{"compound": "Zn2GeSiN4", "space_group": "Pc", "system": "+2.25% biaxial strain in the (001) plane", "method": "PBE+D3", "hole mass (harmonic mean over directions) [m_e]": 1.096}
{"compound": "tetragonal GeSc₂Se₂Te₂", "space_group": "I-4m2", "method": "PBE", "formation energy [eV/atom]": -0.98}
{"compound": "Zn5Sn", "space_group": "R32", "method": "PET-OMAD-S (machine-learned potential)", "volume [Å³/atom]": 17.4}
{"compound": "monoclinic TaVNb₂O₁₀", "space_group": "Cm", "method": "r2SCAN", "remark": "doubtful: the cells may differ in a second way, such as a distortion that only some of them made, so their differences needn't come from the stated change", "calculated band gap [eV]": 1.57}
{"compound": "CdI2-type zirconium diselenide", "method": "r²SCAN+D3(BJ)", "volume [Å³/atom]": 25.5}
{"compound": "rhombohedral Zn₂LaSbO₆", "space_group": "R-3", "method": "MACE-MPA-0 (machine-learned potential)", "formation energy [eV/atom]": -2.13}
{"compound": "tetragonal Mg₄NSbI₂", "space_group": "I-4m2", "method": "SevenNet-0 (machine-learned potential)", "remark": "without LO-TO splitting", "highest zone-center phonon [cm-1]": 699}
{"compound": "rock-salt nickel oxide", "system": "-1.6% biaxial strain in the (110) plane", "method": "MACE-MPA-0 (machine-learned potential)", "remark": "not the ground state", "energy relative to the unstrained cell [meV/atom]": 5.961, "mean in-plane stress, positive in tension [GPa]": -6.186}
{"compound": "rhombohedral chromium(III) fluoride", "space_group": "R-3c", "system": "+3.6% biaxial strain in the (0001) plane", "method": "PBEsol+U", "magnetic moment [μB/atom]": 0.75}
{"compound": "hexagonal titanium aluminide", "space_group": "P-6m2", "system": "-3% biaxial strain in the (0001) plane, other dimensions held", "method": "MACE-MPA-0 (machine-learned potential)", "lowest optical phonon at the zone centre (negative if imaginary) [cm⁻¹]": 169.7}
{"compound": "L10 FeNi", "space_group": "P4/mmm", "method": "MACE-MPA-0 (machine-learned potential)", "energy relative to the CuPt type structure [meV/atom]": -67.17}
{"compound": "trigonal In₄BSc₃N₈", "space_group": "P3m1", "method": "r2SCAN", "density [g/cm³]": 5.262, "mean distance to the nearest neighbour [Å]": 2.021, "lattice constant a [Å]": 3.460, "lattice constant c [Å]": 21.83, "mean distance from the B site to its 4 nearest neighbours [Å]": 1.907}
{"compound": "trigonal V₂Sn₂S₇Se", "space_group": "P3m1", "system": "-1% uniaxial strain along [11-20]", "method": "PET-OMat-S+D3(BJ) (machine-learned potential)", "energy relative to the unstrained cell [meV/atom]": 0.633, "uniaxial stress, positive in tension [GPa]": -1.050}
{"compound": "orthorhombic Ba₃Al₂Si₂", "space_group": "Immm", "system": "+3% biaxial strain in the (010) plane", "expt.": "unstrained Ba3Al2Si2 (Immm): volume = 29.86 Å³/atom (diffraction)", "method": "PBEsol", "volume [Å³/atom]": 31.5}
{"compound": "TlGaAl2Sb4", "space_group": "P-4m2", "method": "PBE", "elastic constant C44 [GPa]": 30.11}
{"compound": "orthorhombic GeZr₂SiO₈", "space_group": "Cmm2", "method": "HSEsol", "calculated band gap [eV]": 4.07}